CrB-type NbB / r²SCAN / average linear thermal expansion coefficient at 1000 K: 6.7 ppm/°C / average linear thermal expansion coefficient at 1300 K: 6.8 ppm/°C
MgNi2O4 in I41/a / r²SCAN+U / average linear thermal expansion coefficient at 1000 K: 8.8 ppm/°C / average linear thermal expansion coefficient at 1300 K: 9.0 ppm/°C
monteponite (CdO) / r²SCAN / average linear thermal expansion coefficient at 1000 K: 13.8 ppm/°C / average linear thermal expansion coefficient at 1300 K: 13.9 ppm/°C
MgZnSn2As4 in I-4 / r²SCAN+rVV10 / average linear thermal expansion coefficient at 100 K: 1.7 ppm/°C / average linear thermal expansion coefficient at 200 K: 4.4 ppm/°C / average linear thermal expansion coefficient at 300 K: 5.2 ppm/°C / average linear thermal expansion coefficient at 400 K: 5.5 ppm/°C / average linear thermal expansion coefficient at 500 K: 5.6 ppm/°C / average linear thermal expansion coefficient at 700 K: 5.8 ppm/°C
trirutile Ta₂MgO₆ / r²SCAN / average linear thermal expansion coefficient at 1000 K: 8.7 ppm/°C / average linear thermal expansion coefficient at 1300 K: 8.8 ppm/°C
antifluorite Rh₂P / r²SCAN / average linear thermal expansion coefficient at 100 K: 3.9 ppm/°C / average linear thermal expansion coefficient at 200 K: 6.7 ppm/°C / average linear thermal expansion coefficient at 300 K: 7.7 ppm/°C / average linear thermal expansion coefficient at 400 K: 8.1 ppm/°C / average linear thermal expansion coefficient at 500 K: 8.3 ppm/°C / average linear thermal expansion coefficient at 700 K: 8.5 ppm/°C
ordered ZnTe₀.₅Se₀.₅ in P-4m2, #115 / r²SCAN+rVV10 / average linear thermal expansion coefficient at 1000 K: 8.6 ppm/°C / average linear thermal expansion coefficient at 1300 K: 8.6 ppm/°C
geikielite (TiMgO₃) in R-3, #148 / r²SCAN / average linear thermal expansion coefficient at 1000 K: 10.5 ppm/°C / average linear thermal expansion coefficient at 1300 K: 10.7 ppm/°C
Y₅Ge₃ in P6₃/mcm, #193 / r²SCAN / average linear thermal expansion coefficient at 1000 K: 10.8 ppm/°C
orthorhombic black P / r²SCAN+rVV10 / average linear thermal expansion coefficient at 100 K: 4.9 ppm/°C / average linear thermal expansion coefficient at 200 K: 6.7 ppm/°C / average linear thermal expansion coefficient at 300 K: 7.3 ppm/°C / average linear thermal expansion coefficient at 400 K: 7.6 ppm/°C / average linear thermal expansion coefficient at 500 K: 7.7 ppm/°C / average linear thermal expansion coefficient at 700 K: 7.8 ppm/°C [experiment: linear thermal expansion coefficient 8.47 10⁻⁶/K (A17 orthorhombic, 298 to 750 K, synchrotron powder XRD)]
SrSi2B2O8 in Pnma / r²SCAN / average linear thermal expansion coefficient at 100 K: 1.8 ppm/°C / average linear thermal expansion coefficient at 200 K: 3.5 ppm/°C / average linear thermal expansion coefficient at 300 K: 4.6 ppm/°C / average linear thermal expansion coefficient at 400 K: 5.4 ppm/°C / average linear thermal expansion coefficient at 500 K: 6.0 ppm/°C / average linear thermal expansion coefficient at 700 K: 6.6 ppm/°C
HgAg₂GeS₄ in I-42m, #121 / r²SCAN / average linear thermal expansion coefficient at 100 K: 0.5 ppm/°C / average linear thermal expansion coefficient at 200 K: 3.8 ppm/°C / average linear thermal expansion coefficient at 300 K: 4.9 ppm/°C / average linear thermal expansion coefficient at 400 K: 5.3 ppm/°C / average linear thermal expansion coefficient at 500 K: 5.5 ppm/°C / average linear thermal expansion coefficient at 700 K: 5.7 ppm/°C
YGe₃ in Cmcm, #63 / r²SCAN / average linear thermal expansion coefficient at 100 K: 13.7 ppm/°C / average linear thermal expansion coefficient at 200 K: 16.5 ppm/°C / average linear thermal expansion coefficient at 300 K: 17.2 ppm/°C / average linear thermal expansion coefficient at 400 K: 17.5 ppm/°C / average linear thermal expansion coefficient at 500 K: 17.7 ppm/°C
BaAl₂O₇B₂ in R32, #155 / r²SCAN / average linear thermal expansion coefficient at 100 K: -3.6 ppm/°C / average linear thermal expansion coefficient at 200 K: -2.9 ppm/°C / average linear thermal expansion coefficient at 300 K: -2.1 ppm/°C / average linear thermal expansion coefficient at 400 K: -1.6 ppm/°C / average linear thermal expansion coefficient at 500 K: -1.2 ppm/°C / average linear thermal expansion coefficient at 700 K: -0.7 ppm/°C
CuAlTeSe in Cc / r²SCAN / average linear thermal expansion coefficient at 200 K: 8.9 ppm/°C / average linear thermal expansion coefficient at 300 K: 9.8 ppm/°C / average linear thermal expansion coefficient at 400 K: 10.2 ppm/°C / average linear thermal expansion coefficient at 500 K: 10.4 ppm/°C / average linear thermal expansion coefficient at 700 K: 10.6 ppm/°C / average linear thermal expansion coefficient at 1000 K: 10.6 ppm/°C
ordered In₀.₈₇₅Ga₀.₁₂₅P in F-43m, #216 / r²SCAN+rVV10 / average linear thermal expansion coefficient at 1000 K: 5.5 ppm/°C / average linear thermal expansion coefficient at 1300 K: 5.6 ppm/°C
MgCu₂GeSe₄ in I-42m, #121 / r²SCAN / average linear thermal expansion coefficient at 100 K: 4.6 ppm/°C / average linear thermal expansion coefficient at 200 K: 8.2 ppm/°C / average linear thermal expansion coefficient at 300 K: 9.1 ppm/°C / average linear thermal expansion coefficient at 400 K: 9.5 ppm/°C / average linear thermal expansion coefficient at 500 K: 9.7 ppm/°C / average linear thermal expansion coefficient at 700 K: 9.9 ppm/°C
MnLa₄OSe₆ in P6₃mc, #186 / r²SCAN / average linear thermal expansion coefficient at 1000 K: 14.6 ppm/°C
PdY₂BaO₅ in P4/mbm, #127 / r²SCAN / average linear thermal expansion coefficient at 100 K: 7.1 ppm/°C / average linear thermal expansion coefficient at 200 K: 10.6 ppm/°C / average linear thermal expansion coefficient at 300 K: 11.9 ppm/°C / average linear thermal expansion coefficient at 400 K: 12.6 ppm/°C / average linear thermal expansion coefficient at 500 K: 12.9 ppm/°C / average linear thermal expansion coefficient at 700 K: 13.3 ppm/°C
Hf6Pt7Al16 in Fm-3m / r²SCAN / average linear thermal expansion coefficient at 1000 K: 9.7 ppm/°C / average linear thermal expansion coefficient at 1300 K: 9.7 ppm/°C
C-type Gd₂O₃ / r²SCAN / average linear thermal expansion coefficient at 100 K: 2.6 ppm/°C / average linear thermal expansion coefficient at 200 K: 5.4 ppm/°C / average linear thermal expansion coefficient at 300 K: 6.7 ppm/°C / average linear thermal expansion coefficient at 400 K: 7.3 ppm/°C / average linear thermal expansion coefficient at 500 K: 7.6 ppm/°C / average linear thermal expansion coefficient at 700 K: 7.9 ppm/°C [experiment: linear thermal expansion coefficient 10.5 10⁻⁶/K (293 to 1273 K)]
C11b PdTi₂ / r²SCAN / average linear thermal expansion coefficient at 100 K: 6.7 ppm/°C / average linear thermal expansion coefficient at 200 K: 9.5 ppm/°C / average linear thermal expansion coefficient at 300 K: 10.3 ppm/°C / average linear thermal expansion coefficient at 400 K: 10.7 ppm/°C / average linear thermal expansion coefficient at 500 K: 10.9 ppm/°C / average linear thermal expansion coefficient at 700 K: 11.1 ppm/°C
ordered In₀.₅Ga₁.₅O₃ in P-1, #2 / r²SCAN / average linear thermal expansion coefficient at 100 K: 1.3 ppm/°C / average linear thermal expansion coefficient at 200 K: 3.6 ppm/°C / average linear thermal expansion coefficient at 300 K: 5.0 ppm/°C / average linear thermal expansion coefficient at 400 K: 5.8 ppm/°C / average linear thermal expansion coefficient at 500 K: 6.3 ppm/°C / average linear thermal expansion coefficient at 700 K: 6.7 ppm/°C
Ti in P6/mmm, #191 / r²SCAN / average linear thermal expansion coefficient at 1000 K: 10.6 ppm/°C / average linear thermal expansion coefficient at 1300 K: 10.5 ppm/°C